Simulation summary

formula	symmetry	system	functional	result	lab value
Sn3PO4F3	R3	-0.8% uniaxial strain along [1-100]	DFT-PBE	c-axis length 4.724 angstrom; theoretical density 4.096 g/cm3; ⟨dNN⟩ 1.865 angstrom; shortest F–neighbor distance in the first coordination shell 2.121 angstrom; longest F bond length in the first coordination shell 2.330 angstrom; mean strain normal to the load axis 0.137 %	unstrained Sn3PO4F3 (R3): a = 11.854, c = 4.627 Å (single crystal, 295 K, single-crystal X-ray diffraction)
ZnCdGa4O8	F-43m	-1.5% biaxial strain in the (001) plane	SevenNet-l3i5 (machine-learned potential)	mean atomic volume 11.3 A^3/atom	-
Li2RhNi2C2	Pbam	-	DFT-PBE	unit-cell parameter a 5.309 angstrom; unit-cell parameter b 9.357 angstrom; c-axis length 2.725 angstrom	-
Ti6CN5	C2/m	+3% biaxial strain in the (001) plane, other dimensions held	PET-OMat-S (machine-learned potential)	total energy per atom referenced to zero strain 32.62 meV atom⁻¹; mean in-plane stress σ∥ (positive = tensile) 16.67 GPa	-
Cd2SSe	P3m1	-	DFT-PBE	hole effective mass mh* harmonically averaged over directions 0.281 m_0	-
CoPd3Ni2Si3	P3m1	-	DFT-r2SCAN	enthalpy of formation -0.22 eV/atom	-
In4GaP5	I-4m2	-	DFT-HSE06	theoretical min. direct gap 1.351 eV	Ga0.2In0.8P (alloy, F-43m): band gap 1.54 eV (single crystal, 300 K, direct, absorption)
CrMo3O12	Pm	+0.5% uniaxial strain along [010]	rVV10	mean atomic volume 12.7 A^3/atom	-
K2PdCl4	P4/mmm	+0.75% biaxial strain in the (001) plane	DFT-r2SCAN	wavenumber of the lowest-lying optical phonon at the Brillouin zone centre (negative if imaginary) 87.17 cm⁻¹	-
BaCaCd2Si2	Pmm2	-	RPBE	mean atomic volume 28.8 A^3/atom	-
Cs4HgP2	R-3m	-	DFT (LDA)	electron band mass 0.29 m_0	-
Ni2InSb	Pmn21	-4.5% uniaxial strain along [001], other dimensions held	DFT (LDA)	density of states N(E) averaged over approximately EF ± 0.2 eV 0.408 states/eV per atom; total energy per atom referenced to zero strain 14.44 meV atom⁻¹; uniaxial tensile stress (negative in compression) -6.656 GPa	-